Simulation summary

triclinic C12H7BrN2O2S in P-1, no. 2 was studied in r2SCAN+rVV10, where its shear modulus G equals 5.8 GPa, its Young modulus equals 15.2 GPa, its Poisson's ratio equals 0.31, its density equals 1.91 g/cm3, its B equals 12.8 GPa and its universal anisotropy factor AU equals 1.7.
Within r²SCAN, triclinic ZrAg2KF8 in P-1, no. 2 is found to have an electron effective mass for density of states calculations of 17 m_e, a 300 K effective density of conduction-band states NC of 1.8e+21 per cm³, an E(next same-spin CB) − E(lowest CB) of 3.18 eV, an effective hole mass of 28 m_e, a DOS effective mass m*_DOS (holes) of 12 m_e and a valence-band effective DOS at 300 K of 1e+21 per cm³.
monoclinic TiLa2Rb2S6 in C2/m, no. 12 was studied in r2SCAN+rVV10, where its electron effective mass along [010] equals 2.7 m_e, its electron effective mass at 11° from the normal to the bc plane equals 3.2 m_e and its electron effective mass at 11° from the c axis equals 6.2 m_e.
Zr2Pd2AlSb in I-42d was studied in r²SCAN, where its formation energy per atom equals -0.85 eV per atom.
Within HSE06, EuAcAl3O7 in P21 is found to have a computed direct gap Eg^dir of 1.97 eV.
monoclinic InLaGeSe4 in P21, no. 4 was studied in r2SCAN+rVV10, where its bulk modulus B0 equals 25 GPa.
Within r2SCAN+rVV10 shifted to the HSE06 gap, C12H16N2O5 in P-1 is found to have a zero-frequency electronic refractive index of 1.66, a high-frequency dielectric constant of 2.76, an index of refraction n for 589 nm light of 1.68, a long-wavelength Δn of 0.273, an optical anisotropy Δn (589 nm) of 0.296 and a νd of 37.
Within r2SCAN+rVV10 shifted to the HSE06 gap, monoclinic HfAg2Ba2Se5 in C2/m, no. 12 is found to have a zero-frequency electronic refractive index of 2.79, a high-frequency dielectric constant of 7.78, an index of refraction n for 589 nm light of 3.21, a long-wavelength Δn of 0.290, an optical anisotropy Δn (589 nm) of 0.648 and a photon energy hν at the 1 per micron onset of direct absorption of 1.30 eV.
Within r2SCAN+U, rhombohedral Pu6PaO12 in R-3, no. 148 is found to have a magnetization of 1.15 T and a spin polarization ratio at the Fermi level of 100 %.
monoclinic Ag2BaSiTe2Se2 in C2, no. 5 was studied in r2SCAN+rVV10 shifted to the HSE06 gap, where its n (λ = 589 nm, E at 19° to a) equals 2.84, its refractive index at 589 nm at 21° to the c axis equals 3.16 and its b-axis refractive index at 589 nm equals 3.17.
Within r2SCAN+rVV10, monoclinic Np2RbCs3Se6 in C2/m, no. 12 is found to have an unsigned on-site spin magnetic moment (Np, w/ SOC) of 2.83 μB.
Within r2SCAN+rVV10, orthorhombic PdSr3As4 in Immm, no. 71 is found to have a Pd 4d orbital occupancy per atom of 9.2, a palladium 4d band centre (filled states only, Fermi level at zero) of -3.31 eV, an As 4s orbital occupancy per atom of 1.7, an arsenic 4s band centre (filled states only, Fermi level at zero) of -10.86 eV, an As 4p orbital occupancy per atom of 4.2 and an arsenic 4p band centre (filled states only, Fermi level at zero) of -2.72 eV.
hexagonal Zn6Pd4Sr in P-6m2, no. 187 was studied in r²SCAN, where its real part of the dielectric constant at a wavelength of 633 nm equals -17 and its imaginary permittivity ε″ at 633 nm equals 7.0.
monoclinic Ba2Cm(BO3)2Cl in P21/m, no. 11 was studied in r²SCAN, where its dNN(B–O) equals 1.35 angstrom, its minimum Cm–O interatomic distance equals 2.33 angstrom, its dNN(Ba–O) equals 2.62 angstrom and its dNN(Ba–Cl) equals 3.22 angstrom.
Sc3Au2Zn9 in Immm was studied in r²SCAN, where its imaginary dielectric function ε2 (interband only) at 0.5 eV equals 85, its imaginary dielectric function ε2 (interband only) at 0.75 eV equals 54, its imaginary dielectric function ε2 (interband only) at 1 eV equals 42, its imaginary dielectric function ε2 (interband only) at 1.25 eV equals 39, its imaginary dielectric function ε2 (interband only) at 1.5 eV equals 23 and its imaginary dielectric function ε2 (interband only) at 2 eV equals 12.
triclinic C28H18N6 in P-1, no. 2 was studied in r2SCAN+rVV10, where its formation energy per atom equals 0.10 eV per atom.
AgCrPuO6 in P-31c was studied in r2SCAN+U, where its D(EF) equals 0.29 per eV per atom.
monoclinic TlAsS2 in P21/c, no. 14 was studied in r2SCAN+rVV10, where its dNN(As–S) equals 2.18 angstrom and its dNN(Tl–S) equals 2.94 angstrom.
orthorhombic MnVP2 in Pmc21, no. 26 was studied in r²SCAN, where its stiffness matrix element C11 equals 149 GPa, its stiffness matrix element C12 equals 25.2 GPa, its stiffness matrix element C13 equals 10.9 GPa, its stiffness matrix element C22 equals 188 GPa, its stiffness matrix element C23 equals 61.1 GPa and its stiffness matrix element C33 equals 145 GPa.
Within r²SCAN, La2MnNiSi4 in Amm2 is found to have a dNN(Ni–Si) of 2.40 angstrom, a shortest Si–Si distance of 2.40 angstrom, a dNN(Mn–Si) of 2.41 angstrom and a dNN(La–Si) of 3.18 angstrom.
Within r²SCAN, orthorhombic Al5Cu3Ca in Cmcm, no. 63 is found to have a bandwidth of hyperbolic dispersion of 0.00 eV and an average imaginary part of the interband relative permittivity (800–2500 nm) of 41.
Within r²SCAN, Sr4ZrTi3O12 in Pmmm is found to have a density of 5.16 g/cm3.
Within r²SCAN, orthorhombic Ga2Zn10Ca in Fmmm, no. 69 is found to have a Ca-3d N(EF) per eV per Ca atom of 0.35, a Zn-3d N(EF) per eV per Zn atom of 0.007, a Ga-4s N(EF) per eV per Ga atom of 0.072 and a Ga-4p N(EF) per eV per Ga atom of 0.25.
cubic Zn3Ni in Pm-3m, no. 221 was studied in r²SCAN, where its unscreened intraband plasma energy equals 8.20 eV, its ħω of the lowest plasmon equals 13.66 eV, its solar absorptance of an opaque sample equals 31 %, its luminous transmittance T_lum for a 10 nm thin film equals 29 % and its average imaginary part of the interband relative permittivity (800–2500 nm) equals 6.6.
Within HSE06, tetragonal CuSrO2 is found to have a computed direct gap Eg^dir of 2.71 eV. Experimentally, CuSrO2 (Cmcm) has an optical gap of 1.42 eV (roughly, for light polarised along the Cu–O chains, at 300 K, by optical absorption and photoreflectance, on a single crystal).
rhombohedral Cu2Ir3 in R-3m, no. 166 was studied in r²SCAN, where its mean atomic volume equals 13.3 Å³/atom.
TiTa2Nb2 in C2/m was studied in r²SCAN, where its unscreened intraband plasma energy equals 5.80 eV, its minimum Drude plasma frequency over polarization directions equals 5.66 eV, its ħω of the lowest plasmon equals 10.04 eV, its −ε1/ε2 at 633 nm equals 0.44, its solar absorptance of an opaque sample equals 32 % and its luminous transmittance T_lum for a 10 nm thin film equals 32 %.
Within r²SCAN, SrRhPd2B in P4/mmm is found to have an electric field gradient Vzz at Pd of -6.39 ×10²¹ V/m², a quadrupole asymmetry parameter for palladium of 0.58, a Pd quadrupolar coupling magnitude of 102 MHz, a position of the highest-frequency peak in the palladium NQR spectrum of 28.9 MHz, an electric field gradient Vzz at B of -0.38 ×10²¹ V/m² and a quadrupole asymmetry parameter for boron of 0.00.
Within r2SCAN+rVV10, K2NiSb2 in Cmcm is found to have a ΔE_hull of 34 meV/atom, a cohesive energy Ec of 2.89 eV per atom, a density of 4.16 g/cm3 and a heat of formation with spin-orbit effects included of -0.422 eV per atom.
Within r2SCAN+U+rVV10, monoclinic CuSb2Xe2F16 in P21/c, no. 14 is found to have a ΔE_hull of 1 meV/atom, a density of 4.16 g/cm3 and a heat of formation with spin-orbit effects included of -1.884 eV per atom.
triclinic C13H9ClCu2N4 in P-1, no. 2 was studied in r2SCAN+rVV10, where its electron effective mass m* equals 1.80 m_e.
monoclinic Pu3AcK2O12 in C2/m, no. 12 was studied in r2SCAN+U, where its electric field gradient Vzz at K equals -0.41 ×10²¹ V/m², its quadrupole asymmetry parameter for potassium equals 0.14, its K quadrupolar coupling magnitude equals 0.603 MHz, its position of the highest-frequency peak in the potassium NQR spectrum equals 0.303 MHz, its electric field gradient Vzz at Ac equals -26.7 ×10²¹ V/m² and its quadrupole asymmetry parameter for actinium equals 0.17.